First-principles data

Q: What does PBEsol give for Al2NP in P3m1?
A: The E_f is -0.74 eV atom⁻¹.

Q: What does PBEsol give for Hf₂BiKO₆ in I-42m, tetragonal (remark: doubtful)?
A: The harmonic average of the effective mass of holes over crystal directions is 1.531 m_e.

Q: What does PET-OMAD-S (machine-learned potential) give for ZrSiC₂ in P3m1, trigonal (P3m1 order with 12% unlike pairs)?
A: The mean atomic volume is 13.2 A^3/atom.

Q: What does PBE+D3(BJ) give for ordered VWS₀.₅Se₃.₅ in P3m1, trigonal?
A: The density of electronic states g(E) within roughly 0.4 eV on either side of the Fermi level is 0.276 states/eV per atom, the spin polarization near the Fermi level is -17.14 % and the highest spin moment of any atom is 0.764 μB.

When unstrained CaB6 (Pm-3m) is measured, the volume is 10.21 Å³/atom (diffraction).
Task: estimate the AM05 result for CaB₆ in Pm-3m, cubic (-2.25% uniaxial strain along [001]).
Answer: mean atomic volume 9.8 A^3/atom

Experiment gives ScS (Fm-3m) a formation enthalpy of -413 kJ/mol (NaCl type, 298 K).
Task: estimate the r²SCAN+rVV10 result for rock-salt ScS.
Answer: E_f -2.19 eV atom⁻¹

Task: estimate the PET-MAD-S 1.6+D3(BJ) (machine-learned potential) result for YSc2N3 in P-3m1.
Answer: Voigt–Reuss–Hill shear modulus 149.6 GPa, Young's modulus E in the Hill approximation 349.7 GPa, elastic tensor component C11 366.0 GPa, elastic tensor component C12 79.77 GPa, elastic tensor component C13 75.97 GPa and elastic tensor component C33 390.9 GPa

Task: estimate the PBEsol result for ordered Cd₀.₅Zn₀.₅Ge₂O₅ in Amm2, orthorhombic (-1.6% biaxial strain in the (001) plane).
Answer: lattice parameter a 9.939 angstrom, lattice parameter b 3.518 angstrom, lattice constant c 10.22 angstrom, density 5.841 g cm⁻³, mean NN distance 1.880 angstrom and shortest Zn–X distance (X in the first shell) 1.952 angstrom

Q: What does HSE06@PBE give for ordered Ga₀.₅Al₀.₅N in Cm, monoclinic (-3.6% biaxial strain in the (100) plane, other dimensions held)?
A: The computed electronic band gap is 4.58 eV.

Task: estimate the PBE result for NbC in P-6m2, hexagonal.
Answer: density of electronic states g(E) within roughly 0.2 eV on either side of the Fermi level 0.822 states/eV per atom and ⟨vF⟩ 3.637 10⁵ m/s

Task: estimate the MACE-MPA-0 (machine-learned potential) result for Sc₄YN₅ in C2/m, monoclinic.
Answer: E_f -1.88 eV atom⁻¹

Q: What does r²SCAN give for B2 RhTi?
A: The density of electronic states g(E) within roughly 0.2 eV on either side of the Fermi level is 1.349 states/eV per atom and the ⟨vF⟩ is 3.593 10⁵ m/s.